When NaLiMn2O4 [P2] is calculated with GGA-PBE, the CBM effective mass is 1.61 m_e. When Sc2InGaSe6 [R3] (+1% biaxial strain in the (0001) plane) is calculated with GLLB-SC, the directional harmonic mean hole mass ⟨1/m_h*⟩⁻¹ is 0.734 m_e. We ran MACE-MPA-0 (machine-learned potential) on Sn7S2Se5 [#166] and found that its elastic stiffness constant C44 is 33.40 GPa. We ran r²SCAN on wurtzite GaN [#186] and found that its static k value is 9.9. In experiments on it, the static permittivity is 8.9 (wurtzite). We ran GGA-PBE on cuprostibite (Cu2Sb) (-0.75% biaxial strain in the (001) plane) and found that its unit-cell parameter a is 4.002 Å, its c lattice constant is 6.184 Å, its density is 8.344 g/cm³, its mean nearest-neighbour distance is 2.616 Å, its shortest bond length from Sb to its first coordination sphere is 2.674 Å and its maximum first-shell Sb–neighbour separation r_max is 2.839 Å. When unstrained Cu2Sb (Cu2Sb type, P4/nmm) is measured, a = 4, c = 6.1 Å. When unstrained Cu2Sb (cuprostibite, P4/nmm) is measured, the density is 8.42 g/cm³ (calculated from cell, natural mineral, X-ray). When Nb2Mo4Co7 [R3m] is calculated with r²SCAN (remark: doubtful), the average volume per atom is 13.2 Å³ per atom. We ran HSE06@PBE on SrI2 [Pnma] and found that its theoretical smallest direct gap is 4.714 eV. When SiNb2N3 [#164] (-3.6% biaxial strain in the (0001) plane) is calculated with LAK, the electronic DOS in a window of about ±0.4 eV centered on the Fermi energy is 0.274 states/eV per atom. We ran HSE on WSTe [#186] (P3m1 order with 40% unlike pairs) (remark: doubtful: it includes the strain energy of another functional's geometry) and found that its ΔE relative to the P-3m1 ordered structure (10% unlike pairs) is -14.93 meV per atom. We ran GGA-PBE on PdTa [#129] and found that its electronic DOS in a window of about ±0.2 eV centered on the Fermi energy is 0.551 states/eV per atom, its mean Fermi speed is 4.467 10⁵ m/s, its direction-averaged ω_p is 4.808 eV, its free-carrier plasma energy in the ab plane is 5.261 eV, its intraband plasma energy for polarisation parallel to the c axis is 3.744 eV and its direction-averaged ρλ is 11.86 10⁻¹⁶ Ω m². We ran PBE+D3(BJ) on MoVSSe3 [P3m1] (+1% biaxial strain in the (0001) plane) and found that its electronic DOS in a window of about ±0.2 eV centered on the Fermi energy is 0.321 states/eV per atom, its degree of spin polarisation around E_F is -49.58 %, its maximum local spin moment is 0.754 μB, its total energy per atom referenced to zero strain is 2.362 meV per atom and its average in-plane stress (tensile positive) is 2.002 GPa. When a sheet of MnPS3 (-1.5% biaxial strain in its plane) is calculated with GGA-PBE, the theoretical energy band gap is 0.00 eV. When 2H-WTe2 [#194] (+1.5% uniaxial strain along [1-100], other dimensions held) is calculated with rVV10, the lowest optical phonon frequency at Γ (imaginary shown as negative) is 20.09 cm-1. When CoPd2Ni [P2/m] is calculated with r²SCAN, the electronic DOS in a window of about ±0.2 eV centered on the Fermi energy is 0.999 states/eV per atom, the mean Fermi speed is 3.022 10⁵ m/s, the degree of spin polarisation around E_F is -74.42 % and the maximum local spin moment is 2.108 μB. When wurtzite AlN [#186] (+2.4% biaxial strain in the (11-20) plane, other dimensions held) is calculated with PET-OMat-S (machine-learned potential) (remark: without LO-TO splitting), the highest phonon wavenumber at q = 0 (without LO–TO splitting) is 674 cm-1. Measurements on AlN (F-43m) find a highest zone-centre phonon of 646 cm⁻¹ (film, infrared spectroscopic ellipsometry). We ran LDA on hcp Al and found that its average volume per atom is 16.1 Å³ per atom. Measurements on Al (Fm-3m) find a volume of 16.60 Å³/atom (diffraction). We ran PET-MAD-S 1.6+D3(BJ) (machine-learned potential) on calcite CaCO3 [#167] and found that its average volume per atom is 12.2 Å³ per atom. Experimentally, it has a volume of 12.22 Å³/atom (diffraction). We ran GGA-PBEsol on Ti2SrBaO6 [#225] and found that its average volume per atom is 12.2 Å³ per atom. When Al7Ni [#139] is calculated with PET-OMAD-S (machine-learned potential) (remark: without LO-TO splitting), the highest phonon wavenumber at q = 0 (without LO–TO splitting) is 362 cm-1. When Ru2SrBaO6 [#38] is calculated with SevenNet-l3i5 (machine-learned potential), the formation energy per atom is -1.69 eV per atom. When MnS [#166] (-1.2% biaxial strain in the (0001) plane) is calculated with PBE+U, the net spin moment is 0.00 Bohr magnetons per atom. We ran GGA-PBEsol on a 2D sheet of MoSSe (-1.5% uniaxial strain in its plane, at right angles to a shortest lattice vector) (remark: doubtful) and found that its CBM effective mass is 0.69 m_e. We ran GGA-PBE on BAlN2 [#156] and found that its CBM effective mass is 0.51 m_e. When ZnS [#156] (+2.25% shear strain between [1-100] and [11-20]) is calculated with GLLB-SC, the theoretical energy band gap is 3.41 eV. As measured, unstrained ZnS (β, F-43m) has a band gap of 3.6 eV (0 K). When Cd4Mg2Se3Te3 [#156] is calculated with PET-OMAD-S (machine-learned potential), the average volume per atom is 30.6 Å³ per atom. When GeBiSb3S7 [#156] is calculated with r2SCAN+rVV10, the CBM effective mass is 0.23 m_e. When LiAsBr4 [C2/m] is calculated with PBE+D3(BJ), the average volume per atom is 26.2 Å³ per atom. We ran GGA-PBEsol on cubic PbCsI3 and found that its directional harmonic mean hole mass ⟨1/m_h*⟩⁻¹ is 0.130 m_e. We ran PBE+D3(BJ) on W3ReS8 [Pmm2] (+2.4% uniaxial strain along [001]) and found that its unit-cell parameter a is 3.127 Å, its lattice constant b is 12.08 Å, its c lattice constant is 5.589 Å, its density is 7.821 g/cm³, its mean nearest-neighbour distance is 2.400 Å and its shortest bond length from S to its first coordination sphere is 2.380 Å. We ran SevenNet-0 (machine-learned potential) on ordered Sc0.5Ga0.5N [#8] and found that its formation energy per atom is -1.05 eV per atom. We ran r2SCAN+rVV10 on NiCuCoTi [#99] (on the lattice of TiCoCuAl) and found that its electronic DOS in a window of about ±0.2 eV centered on the Fermi energy is 0.679 states/eV per atom, its degree of spin polarisation around E_F is -14.73 % and its maximum local spin moment is 1.562 μB. We ran SevenNet-l3i5 (machine-learned potential) on KNa2Se3 [#38] and found that its Voigt–Reuss–Hill shear modulus is 8.88 GPa and its Young's modulus (Voigt–Reuss–Hill average) is 23.37 GPa.